DFT results

* InGa5B2N8 (space group R3m): hybrid DFT (HSE06) calculated band gap 2.1 eV
* tetragonal CaFe$_2$Si$_2$ (space group No. 139), uniaxial [100] strain of -2%: hybrid DFT (HSE06) calculated band gap 0.0 eV
* cubic Mg$_2$Sc$_6$C (space group No. 225): hybrid DFT (HSE06) calculated band gap 0.0 eV
* tetragonal MgZn$_2$O$_3$ (space group No. 115): evGW0@PBEsol calculated band gap 3.2 eV; vs experiment: MgZn2O3 (alloy, P63mc): band gap = 3.99 eV (film, optical transmission)
* monoclinic Mg$_2$ZnCdTe$_4$ (space group No. 6): PBEsol+D3(BJ) calculated band gap 1.4 eV
* zincblende BeO: hybrid DFT (HSE06) calculated band gap 8.7 eV; vs experiment: BeO (wurtzite, P63mc): band gap = 10.5 eV (approximate value)
* pyrite-type SnO2 (space group Pa-3): revM11 calculated band gap 8.2 eV; vs experiment: SnO2 (P42/mnm): band gap = 3.6 eV (n-type)
* monoclinic NbTeS$_4$ (space group No. 12): r2SCAN+D3(BJ) calculated band gap 0.0 eV